First-principles data

Al7As4Sb3 (R3m), neutral vacancy on the Al sublattice (V_Al) (site 2 of 7), 42-atom simulation cell
functional: HSE
calculated ε(lowest unoccupied) − ε(highest occupied): 0.000 eV

Cu2GaO4Sc (P-3m1), (11-20) surface plane, d_slab = 6.2 Å
functional: r²SCAN
E_vac − E_VBM: 4.49 eV

AlAs4Ga3 (P-4m2), Fe atom occupying a Ga lattice site (Fe_Ga) (site 2 of 2), doped at 1 in 12, biaxially strained by +1% in the (001) plane
functional: GGA-PBEsol
substitution energy E_sub: 2.01 eV

Pb2S2SeSn (Cm)
functional: GGA-PBE
shortest interatomic distance d_min: 2.780 Å

Si2CGe (R3m), Al substituting for Si (next to 1 Ge and 3 Si), 1 in 14
functional: GFN1-xTB (tight binding)
density of states within about 0.4 eV of the Fermi energy: 0.239 states/eV per atom

CrFeNi4S8 (F-43m)
functional: GGA-PBEsol
calculated E_gap: 0.00 eV

CoFeNi (I4mm), (100) surface plane, d_slab = 4.9 Å
functional: GGA-PBEsol
net spin moment: 1.71 Bohr magnetons per atom

CaHf2O12Sn2Sr3 (P-4)
functional: PBE0
calculated E_gap: 6.63 eV

M'-yttrium orthotantalate (P2/c), (010) surface plane, d_slab = 5.4 Å
functional: MACE-MPA-0 (machine-learned potential)
surface energy: 0.52 J/m²

Al3GaO6 (R3)
functional: GGA-PBEsol
calculated E_gap: 4.77 eV
lab value: Al3GaO6 (alloy, R-3c): band gap = 7.88 eV (film, XPS energy-loss onset)

Ge3IrLa (I4mm), (100) surface plane, d_slab = 11.2 Å
functional: r²SCAN
density of states within about 0.2 eV of the Fermi energy: 0.340 states/eV per atom

CdMg2O4Zn (P3m1), (11-20) surface plane, d_slab = 5.1 Å
functional: SCAN
remark: doubtful: it includes the strain energy of another functional's geometry
surface energy: 1.20 J/m²

Ge3Si5W4 (Cm)
functional: GGA-PBEsol
density of states within about 0.4 eV of the Fermi energy: 0.177 states/eV per atom

zinc-blende GaP (F-43m), (110) surface, 5.8 Å film
functional: PBE+D3(BJ)
calculated minimum direct band gap: 0.948 eV
lab value: bulk GaP (F-43m): smallest direct gap = 2.78 eV (E0 end point of the alloy series)

Se5TeW3, two-dimensional structure
functional: PET-OMAD-S+D3(BJ) (machine-learned potential)
mean 2D Young's modulus: 115.6 N/m

Pb2S3SeSn2 (P1), neutral S on the Se site (S_Se), 32-atom supercell, elemental reference states
functional: GGA-PBE
remark: doubtful: it includes the strain energy of another functional's geometry
E_f: -0.15 eV

wurtzite gallium monoarsenide (P6_3mc), (10-10) surface plane, d_slab = 10.5 Å
functional: SevenNet-0 (machine-learned potential)
surface energy: 0.49 J/m²
lab value: GaAs (zinc-blende, F-43m): surface energy = 0.86 J/m² ((110) face)

tetradymite-type Sb2SeTe2 (R-3m), two-dimensional structure, number of layers: 1
functional: LDA
calculated E_gap: 0.60 eV
lab value: bulk Sb2SeTe2 (R-3m): band gap = 0.34 eV (296 K, optical transmission)

AlGa4P5 (Imm2), (100) surface plane, d_slab = 3.9 Å
functional: r²SCAN
mean nearest-neighbour distance: 2.278 Å
film thickness (nucleus to nucleus): 2.296 Å
shortest interatomic distance d_min: 2.275 Å

CGe2O2 (I-4m2), neutral vacancy on the O sublattice (V_O), 25-atom supercell, elemental reference states
functional: LDA
remark: doubtful: it includes the strain energy of another functional's geometry
E_f: 3.99 eV

Co3Rh3Ti2 (P-4m2), Ni atom occupying a Co lattice site (Ni_Co) (next to 4 Co, 4 Rh and 4 Ti), 16.7% Ni-doped
functional: WC
density of states within about 0.4 eV of the Fermi energy: 1.109 states/eV per atom
spin polarization ratio near the Fermi energy: -24.00 %
total spin magnetic moment of the cell: 4.715 μ_B
maximum atom-resolved spin moment: 1.160 μ_B

Nb2C (P-3m1), (11-20) surface, 4.7 Å film
functional: GGA-PBEsol
surface energy: 3.24 J/m²

Bi2Te3 (R-3m)
functional: r2SCAN+rVV10
average electron effective mass: 0.12 m0
lab value: electron mass = 0.58 m_e (tetradymite, density-of-states)

MoN2Nb (P-3m1), In atom occupying a Mo lattice site (In_Mo), site fraction 1/8
functional: GGA-PBEsol
lattice constant a: 2.936 Å
c-axis length: 11.05 Å
doped-site bond distance d_avg, averaged over the 6 nearest neighbours: 2.318 Å
ΔV/V (per-atom volumes): 1.661 %